Simulation summary

Q: What does PBE+U give for CrO3Zr [Pnma, orthorhombic] (remark: not the ground state)?
A: The highest spin moment of any atom is 3.672 Bohr magnetons.

Q: What does LDA give for gallium replacing iridium (Ga_Ir) in CdIrO6Sr3 [R-3c, rhombohedral] (sublattice concentration 1/4)?
A: The highest spin moment of any atom is 0.516 Bohr magnetons.

Q: What does PBE+U give for CoGa2O4 [I4_1/amd, tetragonal]?
A: The highest spin moment of any atom is 2.618 Bohr magnetons.

Q: What does HSEsol give for a neutral missing indium atom (v_In) (next to 1 As and 3 Sb) in As2GaIn4Sb3 [Cm, monoclinic] (periodic cell with 30 atoms)?
A: The highest spin moment of any atom is 0.074 Bohr magnetons.

Q: What does LDA give for a (1 0 0) slab of O4TiV [Cmmm, orthorhombic] (slab thickness = 6.4 Å) (remark: doubtful: differences from other cells or methods may come from unequal k-meshes, smearings or other settings)?
A: The highest spin moment of any atom is 0.603 Bohr magnetons.

Task: estimate the PBE result for oxygen replacing fluorine (O_F) in F2HLi [R-3m, rhombohedral] (sublattice concentration 1/16) (remark: doubtful).
Answer: highest spin moment of any atom 0.345 Bohr magnetons

Measurements on CrN (orthorhombic, Pnma) find an ordered moment of 2.4 μB (for Cr).
Task: estimate the PBEsol result for CrN [I4/mmm, tetragonal].
Answer: highest spin moment of any atom 1.872 Bohr magnetons

Q: What does PBE give for bromine replacing selenium (Br_Se) in a sheet of Al2SSe (sublattice concentration 1/9)?
A: The highest spin moment of any atom is 0.016 Bohr magnetons.

Task: estimate the PBEsol result for CoKO2 [Cmme, orthorhombic].
Answer: highest spin moment of any atom 2.526 Bohr magnetons

Task: estimate the r2SCAN result for the (100) surface of CsCrCl3 [C2/m] (12.4 Å film) (remark: not the ground state).
Answer: highest spin moment of any atom 3.751 Bohr magnetons

Task: estimate the HSEsol result for the (11-20) surface of MnTe [P63/mmc] (6.2 Å film) (remark: not the ground state).
Answer: highest spin moment of any atom 4.362 Bohr magnetons

Q: What does PBE give for F substituting for O (site 3 of 8) in LiCuPO4 [P-1] (1 in 16)?
A: The highest spin moment of any atom is 0.564 Bohr magnetons.

Experiment gives MnNaO2 (C2/m) an ordered moment of 2.92 μB (for Mn, neutron powder diffraction).
Q: What does PBE give for MnNaO2 [P2/c, monoclinic]?
A: The highest spin moment of any atom is 3.054 Bohr magnetons.

Q: What does LDA+U give for a sheet of InCr3O4Cl4 [Pmm2] (1 layer)?
A: The highest spin moment of any atom is 2.980 Bohr magnetons.

Measurements on CrCuS2 (R3m) find an ordered moment of 2.37 μB (for Cr, by neutron diffraction).
Q: What does HSEsol give for CrCuS2 [R3m, rhombohedral]?
A: The highest spin moment of any atom is 3.067 Bohr magnetons.

In the lab, Cl3NiRb (P63/mmc) shows an ordered moment of 1.3 μB (for Ni, neutron diffraction).
Task: estimate the r2SCAN result for hexagonal perovskite Cl3NiRb (remark: not the ground state).
Answer: highest spin moment of any atom 1.593 Bohr magnetons

Task: estimate the PBEsol result for a neutral missing sulfur atom (v_S) in a sheet of HfS2 (periodic cell with 36 atoms).
Answer: highest spin moment of any atom 0.001 Bohr magnetons

Q: What does mBJ give for AlBi2FeO6 [R3, rhombohedral]?
A: The highest spin moment of any atom is 4.121 Bohr magnetons.

Task: estimate the LDA result for an isolated sheet of ClCrO.
Answer: highest spin moment of any atom 2.672 Bohr magnetons

Q: What does PBE give for HfMnO3 [R3c, rhombohedral]?
A: The highest spin moment of any atom is 4.370 Bohr magnetons.

Task: estimate the vdW-DF-C09 result for an isolated sheet of MoO10V2W [P-4, tetragonal] (1-layer).
Answer: highest spin moment of any atom 0.885 Bohr magnetons

Q: What does LDA give for spinel CdCr2Se4 [Fd-3m]?
A: The highest spin moment of any atom is 2.787 Bohr magnetons.

Task: estimate the PBEsol result for silicon replacing phosphorus (Si_P) in K4P2Zn [R-3m, rhombohedral] (sublattice concentration 1/8).
Answer: highest spin moment of any atom 0.169 Bohr magnetons

Task: estimate the HSE03 result for an isolated sheet of Br2CoCrS2.
Answer: highest spin moment of any atom 3.059 Bohr magnetons